Calculated properties

PBE0 predicts that beta-MgSO4 has a mean atomic volume of 11.5 A^3/atom. In the lab, it shows a volume of 11.35 Å³/atom (293 K, diffraction).

r2SCAN+rVV10 predicts that KSr4GaAs2Te3 (P21/c) has a mean atomic volume of 34.2 A^3/atom.

DFT (r2SCAN) predicts that alpha-WB (I41/amd) has a mean atomic volume of 10.3 A^3/atom. In the lab, it shows a volume of 10.27 Å³/atom (diffraction).

DFT (r2SCAN) predicts that Hf2TiNb4C5 (P3m1) has a mean atomic volume of 12.9 A^3/atom.

r2SCAN+U gives NaLaCo2O5 (P21/m) a mean atomic volume of 11.2 A^3/atom.

DFT (r2SCAN) gives PdZrO4 (P2/c) a mean atomic volume of 11.6 A^3/atom.

DFT (r2SCAN) predicts that AgTi8P4S8 (R-3m) has a mean atomic volume of 18.3 A^3/atom.

DFT (r2SCAN) gives NaMg6AlGe3O13(OH)F (P-1) a mean atomic volume of 11.0 A^3/atom.

DFT (r2SCAN) predicts that Al2TaV3O13 (C2/m) has a mean atomic volume of 11.5 A^3/atom.

r2SCAN+rVV10 predicts that Nd3AsTe3 (R3c) has a mean atomic volume of 29.4 A^3/atom.

DFT (r2SCAN) gives ZrTiNb2N5 (Cm) a mean atomic volume of 11.4 A^3/atom.

r2SCAN+rVV10 predicts that MgSc2Nb4S3 (I4/mmm) has a mean atomic volume of 18.1 A^3/atom.

DFT (r2SCAN) gives Li2Pt2Ti2O9 (P-3c1) a mean atomic volume of 10.4 A^3/atom.

r2SCAN+rVV10 predicts that Cs5Y6CuSe12 (P-62m) has a mean atomic volume of 31.8 A^3/atom.

DFT (r2SCAN) gives Ca2SnO4 (Pbam) a mean atomic volume of 13.0 A^3/atom. When it is measured, the volume is 13.02 Å³/atom (diffraction).

DFT (r2SCAN) predicts that Zr10C5As6 (R-3m) has a mean atomic volume of 16.8 A^3/atom.

r2SCAN+rVV10 predicts that AcWN3 (R3c) has a mean atomic volume of 13.4 A^3/atom.

DFT (PBEsol) gives RbAlTh2Ti2O10 (P21/c) a mean atomic volume of 13.2 A^3/atom.

DFT (r2SCAN) predicts that ScHf7W4C12 (Pm) has a mean atomic volume of 11.6 A^3/atom.

r2SCAN+U gives ZnFe5O9 (P21/c) a mean atomic volume of 10.1 A^3/atom.

DFT (r2SCAN) gives BaHf3Ti6C6O6 (C2/m) a mean atomic volume of 13.0 A^3/atom.

DFT (r2SCAN) gives Zn4GaAl5S12 (P1) a mean atomic volume of 21.6 A^3/atom.

r2SCANh predicts that Y7Sc4AsN12 (P3m1) has a mean atomic volume of 13.5 A^3/atom.

DFT (r2SCAN) gives Sc6Os6AuGa16 (Fm-3m) a mean atomic volume of 16.7 A^3/atom.

r2SCAN+U predicts that FeNb2O6 (P42/mnm) has a mean atomic volume of 11.6 A^3/atom. As measured, FeNb2O6 (Pbcn) has a volume of 11.47 Å³/atom (diffraction).

DFT (r2SCAN) gives Na3InV2O8 (Pnnm) a mean atomic volume of 13.1 A^3/atom.

DFT (r2SCAN) predicts that LiInSeS (Pmc21) has a mean atomic volume of 24.6 A^3/atom.

DFT (r2SCAN) gives CsLi2NbS4 (Ama2) a mean atomic volume of 28.8 A^3/atom.

BEEF-vdW predicts that Sc2NiGe6 (C2/m) has a mean atomic volume of 18.1 A^3/atom.

HSE06+D3 gives CuBe2GaTe4 (Pc) a mean atomic volume of 23.6 A^3/atom.

DFT (r2SCAN) predicts that YCu3Al4O12 (Im-3) has a mean atomic volume of 9.0 A^3/atom.

DFT (r2SCAN) gives Ac2HfSe5 (Pnma) a mean atomic volume of 26.6 A^3/atom.